Calculated properties

Calculations on the (100) tetragonal Zn2MgS2Se surface (I-4m2, #119) (t_film = 6.0 Å) with DFT-PBE yield a surface energy γ of 0.46 J m⁻².
With DFT-PBEsol, we obtain for triclinic MgH2MoO5 (P-1, #2) a lattice parameter a of 5.652 Å, a lattice parameter b of 5.777 Å, a lattice parameter c of 6.895 Å, a ρ of 3.190 g/cm^3, a nearest-neighbor distance averaged over all atoms of 1.536 Å and a mean interatomic distance between molybdenum and its 4 nearest neighbouring atoms of 1.770 Å. When it is measured, a = 5.662, b = 5.861, c = 6.869 Å (diffraction, on the paper's own axes).
Calculations on Al_Si in rhombohedral silicon(IV) oxide (SiO2) (R32, #155) (substituted fraction x = 1/9) with DFT-PBE yield a lattice parameter a of 8.151 Å, a lattice parameter c of 7.938 Å, an average distance from the dopant site to its 4 nearest neighbors of 1.753 Å and a relative change in mean atomic volume of 2.500 %.
With PET-OMat-S+D3(BJ) (machine-learned potential), we obtain for Cd2AlGa3Se8 (C2) a Voigt–Reuss–Hill shear modulus of 20.39 GPa, a VRH Young's modulus of 51.87 GPa, a largest normal-mode wavenumber at the simulation cell's Brillouin-zone center of 368.6 1/cm, an alloy formation enthalpy from the I-4 parent compounds CdGa2Se4 and CdAl2Se4 of 0.026 meV/atom, a Poisson's ratio (Hill) of 0.272 and a longitudinal sound velocity vl (polycrystalline) of 3.579 km s⁻¹.